Computed values

Formula; Symmetry; Theory; Result; observed
Sr₂ZrGeO₆; I4/m; HSE06 hybrid DFT; theoretical minimum direct energy gap 6.01 eV; -
BaBe2P2; Pnma; GGA-PBE; theoretical minimum direct energy gap 0.20 eV; -
LiBi₂SbO₆; R3; HSE06 hybrid DFT; theoretical minimum direct energy gap 4.48 eV; -
Na₃Ni₂O₄I; P2₁/m; r2SCAN meta-GGA; theoretical minimum direct energy gap 0.46 eV; -
LaIrSe3; Pnma; HSE06 hybrid DFT; theoretical minimum direct energy gap 1.02 eV; -
Ca₂NF; R-3m; HSE06 hybrid DFT; theoretical minimum direct energy gap 3.10 eV; -
Lu₂BiOF₇; Cm; HSE06 hybrid DFT; "theoretical minimum direct energy gap 6.66 eV; calculated density 7.43 g/cm^3"; -
γ-TeO₂; -; GGA-PBE; theoretical minimum direct energy gap 3.14 eV; TeO2 (alpha-TeO2 (paratellurite), P41212): smallest direct gap 3.79 eV (powder, diffuse reflectance spectroscopy)